Calculated properties

1. CsVOBr₃Cl [No. 1]: PBEsol bulk modulus K 8 GPa
2. Rb₂BaSn₂Te₄ [No. 12], lattice fixed to that of Cs₂BaSn₂Te₄: HSE06 computed minimum direct band gap 1.145 eV
3. SnGe₅ [No. 44], +3% biaxial strain parallel to (010): LDA V/N 24.7 Å³ per atom
4. α-SnS, -3% biaxial strain parallel to (001): HSE06 V/N 25.0 Å³ per atom; vs measured: unstrained SnS (Pnma): volume = 24.54 Å³/atom (diffraction)